{"formula": "NbSbO5", "sg": "Cc", "xc": "PBE", "a-axis lattice constant [Å]": 13.08, "lattice constant b [Å]": 4.882, "c lattice constant [Å]": 5.509}
{"formula": "HfZrO4 (HZO)", "sg": "I4_1/a", "xc": "PBE", "a-axis lattice constant [Å]": 5.099, "c lattice constant [Å]": 10.51, "density ρ [g/cc]": 8.111, "avg. NN distance rNN [Å]": 2.065, "separation of the closest pair of atoms [Å]": 2.062}
{"formula": "TiSnO4", "sg": "I-4m2", "case": "Ga-for-Sn substitution, 1/5 substitution", "xc": "LDA", "a-axis lattice constant [Å]": 3.783, "c lattice constant [Å]": 10.23, "⟨d⟩ from the doped site to its 6 NNs [Å]": 2.042, "change in average atomic volume [%]": -1.633}
{"formula": "perovskite KNiF3", "sg": "Pm-3m", "case": "Au substituting for Ni, 1 in 6", "xc": "PBEsol", "a-axis lattice constant [Å]": 4.039, "⟨d⟩ from the doped site to its 6 NNs [Å]": 2.249, "change in average atomic volume [%]": 4.804}
{"formula": "antiperovskite La3InC", "xc": "PBEsol", "a-axis lattice constant [Å]": 5.169, "experiment": "a = 5.2 Å (powder X-ray diffraction)"}
{"formula": "Mn2Co2N", "sg": "Cmmm", "case": "C substituting for N, 1 in 5", "xc": "PBEsol", "a-axis lattice constant [Å]": 5.622, "lattice constant b [Å]": 6.402, "c lattice constant [Å]": 2.755, "⟨d⟩ from the doped site to its 6 NNs [Å]": 1.901, "change in average atomic volume [%]": 0.017}
{"formula": "rhombohedral graphite (C)", "sg": "R-3m", "case": "N substituting for C, 6.25% N", "xc": "r²SCAN+rVV10", "a-axis lattice constant [Å]": 2.448, "c lattice constant [Å]": 9.866, "⟨d⟩ from the doped site to its 3 NNs [Å]": 1.412, "change in average atomic volume [%]": -2.340}
{"formula": "Fe (iron)", "sg": "Cmcm", "case": "(10-10) biaxial strain, ε∥ = +1.5%", "xc": "PBE", "remark": "doubtful", "a-axis lattice constant [Å]": 2.495, "lattice constant b [Å]": 4.221, "c lattice constant [Å]": 3.943}
{"formula": "CdPd11Au6In6Sn6", "sg": "P31m", "xc": "r²SCAN", "a-axis lattice constant [Å]": 7.759, "c lattice constant [Å]": 11.31}
{"formula": "GaAlN2", "sg": "P3m1", "case": "Cd-for-Al substitution (site 1 of 2), 1/8 substitution", "xc": "PBE", "a-axis lattice constant [Å]": 3.196, "c lattice constant [Å]": 10.43, "⟨d⟩ from the doped site to its 4 NNs [Å]": 2.180, "change in average atomic volume [%]": 2.944}
{"formula": "LaTa3O9", "sg": "C2/m", "xc": "PBEsol", "a-axis lattice constant [Å]": 16.64, "lattice constant b [Å]": 5.540, "c lattice constant [Å]": 9.670, "angle β between the conventional lattice vectors a and c [°]": 125.0}
{"formula": "WTe2", "sg": "Pmn21", "xc": "PBE+D3(BJ)", "a-axis lattice constant [Å]": 3.482, "lattice constant b [Å]": 6.263, "c lattice constant [Å]": 13.49, "density ρ [g/cc]": 9.915, "avg. NN distance rNN [Å]": 2.740, "mean spacing of neighbouring layers [Å]": 6.743, "experiment": "a = 3.496, b = 6.282, c = 14.073 Å (orthorhombic Td, earlier experimental lattice parameter, on the paper's own axes), density 9.43 g/cm³ (orthorhombic, 298 K)"}